First-principles data

N12 run on rhombohedral ZnInPTe in R3m finished: θD from elastic constants = 260.6 K
mTASK run on trigonal Mg2PbCl6 in P-31m (remark: doubtful) finished: directional harmonic mean hole mass ⟨1/mh*⟩⁻¹ = 1.009 m₀
GGA-PBEsol run on CsO4Cl in P42/nmc (remark: without LO-TO splitting) finished: maximum zone-center phonon frequency (no LO-TO splitting) = 1077 cm-1
HSE12s run on CuNbO3 in P21/c finished: photon energy at which the absorption coefficient reaches 10 μm⁻¹ = 2.471 eV, reflectance R at λ = 589 nm = 26.01 %, refractive index at 589 nm = 3.082, k at 589 nm = 0.004, refractive index at 193 nm = 2.706, k at 193 nm = 1.032
GGA-PBEsol run on tetragonal YFeB in P4/nmm, (001)-plane biaxial strain: +3%, cell clamped out of plane (remark: doubtful) finished: ⟨dNN⟩ = 2.283 Å, minimum first-shell coordination distance d_min of Y = 2.831 Å, maximum first-shell bond length around yttrium = 2.882 Å
GGA-PBEsol run on tetragonal W2Au in I4/mmm finished: ΔHf = 0.38 eV atom⁻¹
r²SCAN+rVV10 run on β-PbO, -1% uniaxial strain parallel to [010] finished: atomic volume = 19.1 Å3/atom; vs measured: unstrained PbO (Pbcm): volume = 19.08 Å³/atom (diffraction)
r²SCAN run on monoclinic Ni3Al5 in C2/m finished: a-axis lattice constant = 10.53 Å, lattice constant b = 2.808 Å, c lattice constant = 8.737 Å, density = 4.995 g/cc, ⟨dNN⟩ = 2.461 Å, β angle of the conventional unit cell = 126.8 °
HISS+SOC run on Lu2AsTe in P-3m1 finished: electronic DOS in a window of about ±0.4 eV centered on the Fermi energy = 0.320 states/eV per atom
GW (G0W0@PBE) run on GaAl5P6 in P31m, +1% uniaxial strain along [11-20] finished: calculated smallest direct gap = 2.896 eV
PET-OMAD-S (machine-learned potential) run on Ru3Pd3Al5Ge in Cmm2 (remark: without LO-TO splitting) finished: maximum zone-center phonon frequency (no LO-TO splitting) = 390 cm-1
SevenNet-0 (machine-learned potential) run on CuIn2Bi in R3m (remark: without LO-TO splitting) finished: maximum zone-center phonon frequency (no LO-TO splitting) = 128 cm-1
GGA-PBEsol run on trigonal Tl2CrF6 in P-3m1 finished: electronic DOS in a window of about ±0.2 eV centered on the Fermi energy = 0.775 states/eV per atom, spin polarization ratio near the Fermi energy = 100 %, polycrystalline shear modulus in the Voigt-Reuss-Hill approximation = 8.39 GPa, Hill Young's modulus EH = 22.94 GPa, elastic constant C11 = 49.96 GPa, elastic constant C12 = 29.11 GPa
rMS-RPBEl run on rutile WO2 in P42/mnm finished: calculated band gap = 0.00 eV
r²SCAN run on AlSb in R-3m, at 6 GPa finished: atomic volume = 20.8 Å3/atom; vs measured: AlSb (F-43m) at ambient pressure: volume = 28.86 Å³/atom (diffraction)
GGA-PBEsol run on tetragonal Cd4HgSeTe4 in I4mm, using the Pb4HgSeTe4 cell parameters (remark: doubtful: a control may not isolate what it is meant to, or may not be quite as described) finished: electronic DOS in a window of about ±0.2 eV centered on the Fermi energy = 0.617 states/eV per atom
GGA-PBEsol run on tetragonal TiFe3Al2 in P4/mmm, -3.6% (001) biaxial strain finished: net magnetic moment μ = 0.20 μB per atom
MACE-MPA-0 (machine-learned potential) run on tetragonal Mn2CoAuSb2 in P-4m2 (remark: without LO-TO splitting) finished: maximum zone-center phonon frequency (no LO-TO splitting) = 221 cm-1
HSE run on alpha-Sr2VO4 in I4/mmm, -1% biaxial strain in the (100) plane finished: net magnetic moment μ = 0.14 μB per atom
TASK run on triclinic C10H16N2O2 in P-1, P = 1.5 GPa finished: calculated smallest direct gap = 3.723 eV
r²SCAN run on hexagonal CaMgGe in P-62m, +1.6% uniaxial strain parallel to [0001] finished: 50th-percentile optical transition energy = 2.299 eV, strain-induced change in total energy = 1.675 meV/atom, uniaxial normal stress (compression negative) = 1.531 GPa
CHGNet 0.3.0 (machine-learned potential) run on brookite TiO2 in Pbca, +0.75% biaxial strain in the (001) plane finished: atomic volume = 11.1 Å3/atom; vs measured: unstrained TiO2 (Pbca): volume = 10.72 Å³/atom (diffraction)
r²SCAN run on hexagonal YNi4B in P6/mmm, P = 5 GPa finished: change in cell volume = -2.701 %
r²SCAN run on NiCu10Al3 in P3m1, at 12 GPa finished: change in cell volume = -6.710 %